beta-AgI (P63mc): calculated and measured properties

Band gap. Calculations give 1.52 eV with revPBE, 1.25 eV with optB86b-vdW, 1.23 eV with PBEsol+D3, 1.66 eV with MS2, 1.51 eV with revPBE+D3, 1.86 eV with DFT (r2SCAN), 1.23 eV with DFT-PBEsol, 2.53 eV with hybrid DFT (HSE06), 2.25 eV with HSE06 with spin-orbit coupling, on the r²SCAN+rVV10 structure, 1.17 eV with vdW-DF3-opt2, 1.09 eV with DFT (LDA), 3.20 eV with PBE0, 3.48 eV with r²SCAN0, on the r²SCAN+rVV10 structure and 1.37 eV with DFT-PBE. In the lab it is 2.8 eV.

C66. Calculations give 5.6 GPa with RPBE, 5.3 GPa with PBE0, 4.7 GPa with r²SCANh, 6.8 GPa with DFT (LDA), 4.7 GPa with r²SCAN0, 4.5 GPa with BEEF-vdW, 4.1 GPa with optB86b-vdW, 4.5 GPa with OFR2, 4.5 GPa with DFT (r2SCAN), 3.8 GPa with rev-vdW-DF2, 4.1 GPa with vdW-DF-cx, 5.8 GPa with DFT-PBE, 5.3 GPa with hybrid DFT (HSE06) and 6.2 GPa with DFT-PBEsol. Measurements give 3.99 GPa (wurtzite, 298 K).

Lattice constant a. Calculations give 4.615 Å with optB86b-vdW, 4.681 Å with PBE0, 4.599 Å with AM05, 4.784 Å with B3LYP, 4.622 Å with r²SCAN+D4, 4.605 Å with r²SCAN+rVV10, 4.649 Å with revTPSS, 4.651 Å with DFT (r2SCAN), 4.685 Å with DFT-PBE, 4.8 Å with RPBE, 4.589 Å with vdW-DF-cx, 4.559 Å with DFT-PBEsol, 4.681 Å with hybrid DFT (HSE06) and 4.668 Å with rVV10. Measurements give 4.58 Å (wurtzite, 298 K).

Density. Calculations give 5.48 g/cm³ with DFT (r2SCAN), 5.7 g/cm³ with HSEsol, 5.815 g/cm³ with DFT-PBEsol, 5.353 g/cm³ with DFT-PBE, 5.58 g/cm³ with r²SCAN+D4, 5.63 g/cm³ with r²SCAN+rVV10 and 5.59 g/cm³ with optB86b-vdW. Measurements give 5.67 g/cm³ (β, wurtzite), 5.683 g/cm³ (α (hexagonal), 303 K) and 5.7 g/cm³ (iodyrite, calculated from X-ray cell).

Volume. Calculations give 34.46 Å³/atom with MACE-MPA-0+D3(BJ) (machine-learned potential), 35.98 Å³/atom with GFN1-xTB (tight binding), 39.65 Å³/atom with BLYP, 36.41 Å³/atom with DFT-PBE, 39.2 Å³/atom with RPBE, 38.42 Å³/atom with revPBE, 33.52 Å³/atom with DFT-PBEsol, 35.57 Å³/atom with DFT (r2SCAN), 36.23 Å³/atom with PBE0, 34.56 Å³/atom with MS2, 36.12 Å³/atom with r²SCAN-L, 32.24 Å³/atom with DFT (LDA), 36.27 Å³/atom with hybrid DFT (HSE06) and 34.04 Å³/atom with OFR2. Measurements give 34.03 Å³/atom (diffraction).

Static dielectric constant. Calculations give 6.4 with DFT (r2SCAN), 7.308 with DFT-PBE and 6.22 with r²SCAN and r²SCAN+rVV10. Measurements give 7 (β, wurtzite).

C11. Calculations give 35.5 GPa with rev-vdW-DF2, 36.7 GPa with r²SCAN+D4, 35.2 GPa with DFT (r2SCAN), 40.1 GPa with AM05, 34.5 GPa with DFT-PBE, 33.3 GPa with hybrid DFT (HSE06), 26.7 GPa with vdW-DF2, 37.6 GPa with vdW-DF-cx, 30.5 GPa with B3LYP, 42.89 GPa with DFT-PBEsol, 36.2 GPa with optB86b-vdW, 35.3 GPa with SCAN, 34.5 GPa with r²SCAN0 and 47.86 GPa with DFT (LDA). Measurements give 29.3 GPa (β, single crystal, 298 K, constant electric field).